{"compound": "Ba1 Hf1 N2", "space_group": "P4/nmm, tetragonal", "experiment": "band gap = 2.17 eV (polycrystal, optical absorption edge)", "method": "r²SCAN+rVV10", "theoretical band gap [eV]": 1.6}
{"compound": "cubic CaZrF6", "space_group": "Fm-3m, cubic", "method": "r2SCAN", "theoretical band gap [eV]": 7.7}
{"compound": "Na1 Nd1 S2", "space_group": "R-3m, rhombohedral", "method": "HSE06", "remark": "4f levels left out", "theoretical band gap [eV]": 3.1}
{"compound": "LiSi2P3", "space_group": "Imm2", "method": "HSE06+D3", "theoretical band gap [eV]": 0.7}